DFT results

AgHg<sub>2</sub>AlS<sub>4</sub> (space group I-42m) by DFT-PBEsol -> formation energy per atom -0.46 eV atom⁻¹
Nb2SnO6 (space group C2/c) by DFT-PBEsol -> directional harmonic mean hole mass ⟨1/m<sub>h</sub>*⟩⁻¹ 0.884 m_0
molybdenum diphosphide (space group Cmc2<sub>1</sub>) by DFT-PBEsol -> bulk elastic modulus 191 GPa [observed: bulk modulus 238 GPa (equation-of-state fit to compression data)]
ordered KTaSe<sub>1.5</sub>S<sub>0.5</sub> (space group P3m1) by DFT-PBEsol -> wavenumber of the lowest-lying optical phonon at the Brillouin zone centre (negative if imaginary) 35.64 cm-1
SnCdSSe (space group P2/m), -2.4% biaxial strain in the (001) plane, other dimensions held by DFT (r2SCAN) (remark: doubtful: differences from other cells or methods may come from unequal k-meshes, smearings or other settings) -> reflectivity at 589 nm 48.36 %, refractive index n (λ = 589 nm) 3.948, extinction coefficient κ (λ = 589 nm) 2.469
CuSc<sub>2</sub>AlO<sub>5</sub> (space group P3m1) by r2SCAN+rVV10 -> formation energy per atom -2.84 eV atom⁻¹
SrNiSO<sub>6</sub> (space group P312), under biaxial strain of +1% in the (0001) plane, other dimensions fixed by DFT (r2SCAN) -> m<sub>e</sub>* 2.79 m_0
Ti<sub>3</sub>MoSi<sub>2</sub> (space group Fmm2) by DFT-PBEsol -> formation energy per atom -0.69 eV atom⁻¹
zinc-blende Si<sub>0.5</sub>Sn<sub>0.5</sub>, under biaxial strain of +1.5% in the (111) plane, other dimensions fixed by rMS-RPBEl -> m<sub>e</sub>* 0.14 m_0
aluminum selenide (space group Imm2) by hybrid DFT (HSE06) -> average volume per atom 25.4 Å3/atom [observed: Al2Se3 (Cc): volume 24.63 Å³/atom (diffraction)]
Ca4SSe3 (space group R-3m) by DFT-PBEsol -> bulk elastic modulus 54 GPa
Pd<sub>5</sub>ZnAl<sub>2</sub> (space group Cmmm) by AM05 (remark: doubtful: it includes the strain energy of another functional's geometry) -> formation energy per atom -0.74 eV atom⁻¹
HfAl2F8 (space group C2/m), -2% biaxial strain in the (010) plane by GW (G0W0@HSE06) -> calculated lowest direct band-gap energy E<sub>dir</sub> 6.707 eV
Pb2AlTaO6 (space group P4/mmm), P4/mmm order with 33% unlike pairs by hybrid DFT (HSE06) -> average volume per atom 12.2 Å3/atom
MgIn2Se4 (space group I-4) by LAK -> average volume per atom 29.9 Å3/atom
Rh6Al5Ga3 (space group Pm) by DFT (r2SCAN) -> density of electronic states g(E) within roughly 0.4 eV on either side of the Fermi level 0.407 states/eV per atom
MnFe<sub>2</sub>Ni<sub>2</sub>Ir<sub>7</sub> (space group Cmm2) by HISS -> net spin moment 1.29 μ_B/atom
TlCdCrCl<sub>6</sub> (space group P312) by vdW-DF2 -> m<sub>e</sub>* 1.35 m_0
ordered In<sub>0.25</sub>Al<sub>0.75</sub>P<sub>0.75</sub>Sb<sub>0.25</sub> (space group Pmm2) by PET-MAD-S 1.6 (machine-learned potential) -> Debye temperature derived from elastic moduli 363.4 K
VNbO4 (space group C2/c) by LAK (remark: doubtful: it includes the strain energy of another functional's geometry) -> ΔE (vs. P-421m phase) 81.85 meV atom⁻¹
Li<sub>2</sub>MgSnS<sub>4</sub> (space group I-4), same cell size and shape as Li<sub>2</sub>MgGeS<sub>4</sub> by hybrid DFT (HSE06) -> calculated lowest direct band-gap energy E<sub>dir</sub> 3.781 eV
cesium manganese bromide (space group Pm-3m) by hybrid DFT (HSE06) (remark: doubtful) -> directional harmonic mean hole mass ⟨1/m<sub>h</sub>*⟩⁻¹ 0.836 m_0
Ta2Nb2VN5 (space group P-6m2), +3% biaxial strain in the (0001) plane by DFT (r2SCAN) -> average volume per atom 11.0 Å3/atom
AgBi<sub>2</sub>F<sub>8</sub> (space group C2/m), 10 GPa by DFT (r2SCAN) -> density of electronic states g(E) within roughly 0.4 eV on either side of the Fermi level 0.453 states/eV per atom
Zr<sub>2</sub>OsSi<sub>2</sub> (space group C2/m), same cell size and shape as Zr<sub>2</sub>FeSi<sub>2</sub> by r2SCAN+rVV10 -> density of electronic states g(E) within roughly 0.2 eV on either side of the Fermi level 0.397 states/eV per atom
MnMoS<sub>4</sub>Cl (space group P4/nmm) by r2SCAN+rVV10 -> net spin moment 0.00 μ_B/atom
RbSbF4 (space group C2) by hybrid DFT (HSE06) -> m<sub>e</sub>* 1.33 m_0
ordered Cd<sub>0.8</sub>Mg<sub>0.2</sub>S (space group I-4m2) by DFT-PBEsol -> formation energy per atom -0.78 eV atom⁻¹
SnGeBi4Se8, sheet, +1% biaxial strain in its plane by BLYP+D3(BJ) -> calculated VBM–CBM gap 0.00 eV
C<sub>2</sub>H<sub>4</sub>O<sub>2</sub>SSe (space group Pc), 6 GPa by r2SCAN+D3(BJ) -> m<sub>e</sub>* 0.80 m_0
C<sub>18</sub>H<sub>16</sub>O<sub>4</sub>S<sub>2</sub> (space group P2<sub>1</sub>/c), 4 GPa by DFT (LDA) -> directional harmonic mean hole mass ⟨1/m<sub>h</sub>*⟩⁻¹ 1.478 m_0
TiO2 (space group P63/mmc), at 4 GPa by GFN1-xTB (tight binding) -> average volume per atom 20.1 Å3/atom [observed: TiO2 (P42/mnm) at ambient pressure: volume 10.41 Å³/atom (diffraction)]